First-principles data

* ZrVSi [I4/mmm]: r²SCAN mean atomic volume 16.3 Å3/atom [expt.: ZrVSi (P4/nmm): volume = 16.41 Å³/atom (diffraction)]
* NaLi3Cl4 [Pm-3m]: PBE0 mean atomic volume 18.4 Å3/atom
* NdThGeP [I-4m2]: r²SCAN+rVV10 mean atomic volume 26.6 Å3/atom
* lithium hexafluorosilicate [P21212]: HSE06 mean atomic volume 9.9 Å3/atom
* Li3FePtO5 [P21/m]: r²SCAN+U mean atomic volume 9.3 Å3/atom
* BaAg2Sn2 [I4/mmm]: PBE mean atomic volume 27.7 Å3/atom [expt.: volume = 26.26 Å³/atom (diffraction)]
* Cs2ZnPdCl6 [Fm-3m]: r²SCAN mean atomic volume 25.7 Å3/atom
* Cs2TlTaS4 [P21212]: r²SCAN+rVV10 mean atomic volume 33.1 Å3/atom
* Ca3InGeI5 [P3m1]: optB86b-vdW mean atomic volume 36.6 Å3/atom
* ZrGeSi [Cmcm]: PBEsol mean atomic volume 17.1 Å3/atom
* Ba3EuTe4 [Pm-3m]: PBE mean atomic volume 42.2 Å3/atom
* MoNi8 [P-31m]: PBE mean atomic volume 11.3 Å3/atom
* Gd3CuAl5 [P-62m]: r²SCAN mean atomic volume 20.7 Å3/atom
* TlBiO2 [P21/m]: r²SCAN+rVV10 mean atomic volume 20.6 Å3/atom
* magnesium selenide [P42/mnm]: r²SCANh mean atomic volume 27.3 Å3/atom
* Eu2BeH6 [C2]: r²SCAN mean atomic volume 12.5 Å3/atom
* TaSeS [P63mc]: rev-vdW-DF2 mean atomic volume 20.9 Å3/atom
* SmRhIn [P-62m]: PBE mean atomic volume 22.2 Å3/atom [expt.: volume = 21.57 Å³/atom (diffraction)]
* MoNi5Be4 [P4/mmm]: r²SCAN mean atomic volume 9.5 Å3/atom
* Mg2NiGa [F-43m]: r²SCAN mean atomic volume 15.1 Å3/atom
* lithium nickel oxide [Pmmn]: r²SCAN+U mean atomic volume 8.3 Å3/atom
* NaCuS [P4/nmm]: r²SCAN mean atomic volume 16.6 Å3/atom
* Ni2Ga [Pnma], no spin: r²SCAN mean atomic volume 11.4 Å3/atom
* KGd4O2N3 [P63/mmc]: r²SCAN mean atomic volume 15.9 Å3/atom